Computed values

We ran DFT (r2SCAN) on a disordered solid solution of (YxSc1−x)2Si2O7 (x = 0.25) (C2/m) and found that its energy of formation is -3.45 eV per atom.
We ran r2SCAN+rVV10 on stannite Cu2HgSnTe4 and found that its energy of formation is -0.16 eV per atom.
We ran r2SCAN+rVV10 on Al1 In1 Se3 (Cmc2_1) and found that its energy of formation is -0.84 eV per atom.
When Nb1 Ru1 Si1 (Ima2) is calculated with DFT (r2SCAN), the energy of formation is -0.71 eV per atom.
When Ba1 Cu1 F4 (Cmc2_1) is calculated with DFT (r2SCAN), the energy of formation is -3.04 eV per atom.
We ran r2SCAN+rVV10 on a disordered solid solution of InxB1−xAs (x = 0.978) (F-43m) and found that its energy of formation is -0.34 eV per atom.
We ran r2SCAN+U on Ca1 Mn1 O3 (Pnma) and found that its energy of formation is -2.54 eV per atom. When it is measured, the formation enthalpy is -1238 kJ/mol (powder).
When a disordered solid solution of MgMoxCr1−xO4 (x = 0.25) (C2/m) is calculated with DFT (r2SCAN), the energy of formation is -2.32 eV per atom.
We ran DFT (r2SCAN) on a random alloy of LaAuGe0.5Sn0.5 (P63mc) and found that its energy of formation is -0.95 eV per atom.
We ran r2SCAN+U on a disordered solid solution of Ta2V0.667Mg0.333O6 (P4_2/mnm) and found that its energy of formation is -3.10 eV per atom.
We ran r2SCAN+rVV10 on Ge4TeSe3 (R3m) and found that its energy of formation is -0.13 eV per atom.
We ran r2SCAN+rVV10 on Cu1 F1 Se1 (C2/m) and found that its energy of formation is -0.92 eV per atom.
When a disordered solid solution of Ti1.5Mn1.5AlC (Pm-3m) is calculated with DFT (r2SCAN), the energy of formation is -0.41 eV per atom.
We ran DFT (r2SCAN) on Pd12 Sc3 Sn1 (P4/mmm) and found that its energy of formation is -0.78 eV per atom.
We ran DFT (r2SCAN) on a disordered solid solution of (FexPd1−x)2MnAl (x = 0.25) (I4/mmm) and found that its energy of formation is -0.52 eV per atom.
When H1 N2 P1 (P2_12_12_1) is calculated with DFT (r2SCAN), the energy of formation is -0.48 eV per atom.
When a disordered solid solution of ZnxMn1−xSe (x = 0.5) (F-43m) is calculated with DFT (r2SCAN), the energy of formation is -0.88 eV per atom.
We ran DFT (r2SCAN) on As1 Cr1 (P6_3/mmc) and found that its energy of formation is -0.40 eV per atom.
When Rh1 Se1 (Cmcm) is calculated with r2SCAN+rVV10, the energy of formation is -0.26 eV per atom.
We ran r2SCAN+rVV10 on Ba2 O1 P2 Sc2 (I4/mmm) and found that its energy of formation is -1.92 eV per atom.
When Fe7(PO4)6 (P-1) is calculated with r2SCAN+U, the energy of formation is -2.20 eV per atom.
We ran r2SCAN+rVV10 on Cl1 Se1 U1 (P-1) and found that its energy of formation is -1.89 eV per atom.
We ran DFT (r2SCAN) on a disordered solid solution of ZnxMg1−xGeO3 (x = 0.625) (R-3) and found that its energy of formation is -1.98 eV per atom.
When a disordered solid solution of ZrGexSi1−xO4 (x = 0.9) (I4_1/a) is calculated with DFT (r2SCAN), the energy of formation is -2.85 eV per atom.